Computed values

crystal; space group; case; method; remark; result; measured
TlPS2TeSe; P1; -; DFT (PBEsol); -; frequency of the lowest Γ-point optical mode (negative values denote imaginary frequencies) 51.20 cm⁻¹; -
WTi2Si2; P4/mbm; -; MS-PBEl; -; heat of formation -0.63 eV/atom; -
InSr2Ba; I4/mmm; -; r2SCAN meta-GGA; -; "crystal density 3.740 g/cc; average nearest-neighbour interatomic distance 3.737 angstrom; lattice parameter along the a axis 5.984 angstrom; c lattice constant 21.20 angstrom; mean distance d_avg of the 8 nearest atoms from the In site 3.578 angstrom"; -
Sc2BaKO6; P4/mmm; -; DFT (PBEsol); -; "crystal density 4.240 g/cc; average nearest-neighbour interatomic distance 2.227 angstrom; lattice parameter along the a axis 4.133 angstrom; c lattice constant 8.307 angstrom; mean distance d_avg of the 6 nearest atoms from the Sc site 2.075 angstrom"; -
AlCuNiZr; P-6m2; -; r2SCAN meta-GGA; -; room-temperature resistivity 50.0 μΩ cm; -
Ga4AlAs5; I-4; -; GFN1-xTB (tight binding); without LO-TO splitting; ω_max(Γ) 317 cm⁻¹; -
palladium ditelluride (PdTe2); Pnnm; fixed NiTe2 cell; DFT (PBEsol); without LO-TO splitting; ω_max(Γ) 215 cm⁻¹; -
SrIn5; F-43m; -; WC; doubtful; near-Fermi-level density of states (DOS, window half-width ≈ 0.2 eV) 0.502 states/eV per atom; -
CaMn2P2; P-3m1; +1.5% uniaxial strain along [0001]; DFT (PBEsol); -; volume 16.2 Å³ per atom; -
InB3As2SbP; Pm; -; DFT (PBEsol); -; frequency of the lowest Γ-point optical mode (negative values denote imaginary frequencies) 63.15 cm⁻¹; -
GaIn2AsPSb; Cm; +3.38% [100]/[010] shear strain; r2SCAN meta-GGA; -; "strain energy 2.481 meV atom⁻¹; σ_shear 0.854 GPa"; -
Ga5AlSb6; P31m; -; HSEsol; -; computed band gap E_g 0.67 eV; -
Zn2Pt3Sr; P6/mmm; -; r2SCAN meta-GGA; -; "crystal density 12.29 g/cc; average nearest-neighbour interatomic distance 2.681 angstrom; lattice parameter along the a axis 5.601 angstrom; c lattice constant 3.997 angstrom; mean distance d_avg of the 8 nearest atoms from the Pt site 2.686 angstrom"; -
GaCu3Ti2; P4/mmm; -; r2SCAN meta-GGA; -; heat of formation -0.11 eV/atom; -
Ge2BiSbSe5; Cm; -; optB86b-vdW; doubtful: it includes the strain energy of another functional's geometry; heat of formation -0.24 eV/atom; -
Ti3Cu4; I4/mmm; +2% biaxial strain in the (001) plane, other dimensions held; DFT (PBEsol); -; "near-Fermi-level density of states (DOS, window half-width ≈ 0.2 eV) 0.546 states/eV per atom; spin polarization around the Fermi energy 4.19 %; largest single-site spin moment (m_max) 0.248 μ_B; strain energy 10.63 meV atom⁻¹; ⟨σ_∥⟩ (tension positive) 6.067 GPa"; unstrained Ti3Cu4 (I4/mmm): ordered moment = 0.17 μB (single crystal, for Ti, 5 K, single-crystal neutron diffraction)